Simulation summary

Within r2SCAN, YLuIn2Al4 (space group P4/mmm) is found to have an electronic density of states near the Fermi level (within about 0.2 eV) of 0.359 states/eV per atom, a G_VRH of 58.34 GPa, a Hill-averaged Young's modulus of 138.7 GPa, a single-crystal elastic constant C11 of 152.2 GPa, a single-crystal elastic constant C12 of 40.37 GPa and a single-crystal elastic constant C13 of 33.35 GPa.
lead bismuth tantalum oxide (Pb₂BiTaO₆) (space group P4/mmm) was studied in WC, where its electronic density of states near the Fermi level (within about 0.2 eV) equals 0.181 states/eV per atom.
Within PBEsol, BaPt₃Cu₂ intermetallic (space group P6/mmm) (ε = +2.4% along [0001], all other strain components zero) is found to have an electronic density of states near the Fermi level (within about 0.2 eV) of 0.469 states/eV per atom, an E_strain of 5.901 meV per atom and a stress along the uniaxial loading direction (positive for tension) of 5.571 GPa.
FePd4Ni4 (space group I4/mmm) was studied in PBEsol, where its electronic density of states near the Fermi level (within about 0.2 eV) equals 1.023 states/eV per atom, its DOS spin polarization near E_F equals -67.87 % and its maximum atom-resolved spin moment equals 3.084 Bohr magnetons.
Na₅LiSbAs (space group R3m) was studied in PBEsol, where its electronic density of states near the Fermi level (within about 0.2 eV) equals 0.051 states/eV per atom.
Within PBEsol, europium bismuth antimonide (Eu₂BiSb₂) (space group Immm) (at 1 gigapascals) is found to have an electronic density of states near the Fermi level (within about 0.2 eV) of 1.911 states/eV per atom, a DOS spin polarization near E_F of 81.92 % and a maximum atom-resolved spin moment of 6.517 Bohr magnetons.
Within OFR2, SrCaAu2Ga2 (space group P-3m1) (remark: doubtful: the k-mesh, or the interpolation on it, may be too coarse) is found to have an electronic density of states near the Fermi level (within about 0.2 eV) of 0.549 states/eV per atom.
Ba₂InBi₅ intermetallic (space group I4mm) (uniaxial [110] strain of -3.6%) was studied in HSE06, where its electronic density of states near the Fermi level (within about 0.2 eV) equals 0.552 states/eV per atom, its E_strain equals 3.219 meV per atom and its stress along the uniaxial loading direction (positive for tension) equals -0.756 GPa.
Within LDA, PtCoCu6 (space group P4/mmm) (+0.8% biaxial strain in the (001) plane) is found to have an electronic density of states near the Fermi level (within about 0.2 eV) of 0.781 states/eV per atom, a DOS spin polarization near E_F of -58.70 % and a maximum atom-resolved spin moment of 1.351 Bohr magnetons.
Within r2SCAN+SOC, Zr₆Ge₂N (space group P-31m) (ε_biax = -1% in the (11-20) plane) is found to have an electronic density of states near the Fermi level (within about 0.2 eV) of 0.679 states/eV per atom.
SrMnGa intermetallic (space group P4/nmm) was studied in HSE06, where its electronic density of states near the Fermi level (within about 0.2 eV) equals 0.271 states/eV per atom, its DOS spin polarization near E_F equals 95.72 % and its maximum atom-resolved spin moment equals 4.149 Bohr magnetons.
Within EV93, Au₂GeSe₃ (space group Imm2) is found to have an electronic density of states near the Fermi level (within about 0.2 eV) of 0.268 states/eV per atom.
Within PBEsol, niobium titanium tantalum carbide (Nb₂TiTa₂C₅) (space group R3m) (remark: doubtful) is found to have an electronic density of states near the Fermi level (within about 0.2 eV) of 0.307 states/eV per atom.
Ru₃Ni₂Cu intermetallic (space group P4mm) (keeping the Co₃Ni₂Cu lattice) was studied in r2SCAN, where its electronic density of states near the Fermi level (within about 0.2 eV) equals 0.969 states/eV per atom.
Within HISS, niobium disulfide (space group P4₂/mnm) is found to have an electronic density of states near the Fermi level (within about 0.2 eV) of 0.411 states/eV per atom.
Cu₅PdNi₂ intermetallic (space group I4/mmm) was studied in rev-vdW-DF2, where its electronic density of states near the Fermi level (within about 0.2 eV) equals 0.708 states/eV per atom.
TiCr₅Ga₂ intermetallic (space group P-4m2) (uniaxial [100] strain of -1.5%) was studied in LDA, where its electronic density of states near the Fermi level (within about 0.2 eV) equals 0.708 states/eV per atom.
Within HSE06, hafnium manganese arsenide (HfMn₂As₂) (space group I4/mmm) (ε_biax = +1% in the (110) plane) (remark: doubtful: the run may have ended in a false, metastable or unconverged electronic or spin state) is found to have an electronic density of states near the Fermi level (within about 0.2 eV) of 0.443 states/eV per atom, an E_strain of 1.402 meV per atom and a mean biaxial stress (tension positive) of 0.563 GPa.
When CrCl3 (R-3) is measured, the ordered moment is 2.86 μB (for Cr, at 5.5 K, by neutron diffraction, on a single crystal). Within LDA+SOC, chromium(III) chloride (space group Pm-3m) is found to have an electronic density of states near the Fermi level (within about 0.2 eV) of 1.495 states/eV per atom, a maximum atom-resolved spin moment of 3.814 Bohr magnetons and a largest orbital moment magnitude on any atom of 0.067 Bohr magnetons.
IrAl₅ intermetallic (space group P4/mmm) was studied in HSE06, where its electronic density of states near the Fermi level (within about 0.2 eV) equals 0.271 states/eV per atom.
Experimentally, unstrained Mn4N (Pm-3m) has an ordered moment of 3.7 μB (for Mn, 300 K, corner Mn site, neutron diffraction). Mn4N (space group Pm-3m) (+1.5% biaxial strain in the (110) plane) was studied in HSE06, where its electronic density of states near the Fermi level (within about 0.2 eV) equals 0.491 states/eV per atom, its DOS spin polarization near E_F equals -28.34 % and its maximum atom-resolved spin moment equals 3.945 Bohr magnetons.
Rh₃Tl₄ intermetallic (space group R-3m) was studied in PBEsol, where its electronic density of states near the Fermi level (within about 0.2 eV) equals 0.700 states/eV per atom.
lanthanum tin nitride (La₃SnN₂) (space group I4/mmm) (keeping the La₃SnO₂ lattice) was studied in HSE06, where its electronic density of states near the Fermi level (within about 0.2 eV) equals 0.336 states/eV per atom.
Sc₂TeN (space group P4/mmm) was studied in HSE06, where its electronic density of states near the Fermi level (within about 0.2 eV) equals 0.253 states/eV per atom and its average Fermi velocity equals 8.366 10⁵ m/s.
Experiment gives NiFe (alloy, Fm-3m) an ordered moment of 2.6 μB (for Fe, neutron diffuse scattering). NiFe intermetallic (space group P4₂/mmc) (optimization started from an orthorhombic Pmmm cell) was studied in r2SCAN, where its electronic density of states near the Fermi level (within about 0.2 eV) equals 0.549 states/eV per atom, its DOS spin polarization near E_F equals -49.85 %, its maximum atom-resolved spin moment equals 3.022 Bohr magnetons and its ΔE (vs. P42/mmc phase) equals -1.32 meV per atom.
Ti4Mn3Ru (space group Pmmm) (-2.4% biaxial strain in the (001) plane, other dimensions held) was studied in PBEsol, where its electronic density of states near the Fermi level (within about 0.2 eV) equals 0.888 states/eV per atom, its maximum atom-resolved spin moment equals 0.000 Bohr magnetons and its mean biaxial stress (tension positive) equals -11.43 GPa.
Sc₂Pd₂Pb intermetallic (space group P4/mbm) (ε_biax = -3% in the (110) plane) was studied in r2SCAN+SOC (remark: doubtful), where its electronic density of states near the Fermi level (within about 0.2 eV) equals 0.404 states/eV per atom.
Within HLE17, TiNbPd4 (space group C2/m) is found to have an electronic density of states near the Fermi level (within about 0.2 eV) of 0.808 states/eV per atom.
1T-niobium diselenide (space group P-3m1) (uniaxial [11-20] strain of -1.2%) was studied in HSE06+D3(BJ), where its electronic density of states near the Fermi level (within about 0.2 eV) equals 0.404 states/eV per atom, its average Fermi velocity equals 6.751 10⁵ m/s, its E_strain equals 1.454 meV per atom and its stress along the uniaxial loading direction (positive for tension) equals -1.908 GPa.
NiAuAgSn2 (space group P3m1) was studied in PBEsol, where its electronic density of states near the Fermi level (within about 0.2 eV) equals 0.317 states/eV per atom.
TaVPd intermetallic (space group P4mm) (at 3 gigapascals) was studied in SG4, where its electronic density of states near the Fermi level (within about 0.2 eV) equals 0.900 states/eV per atom.
ThCuPO (space group P4/nmm) was studied in PBEsol, where its electronic density of states near the Fermi level (within about 0.2 eV) equals 0.058 states/eV per atom.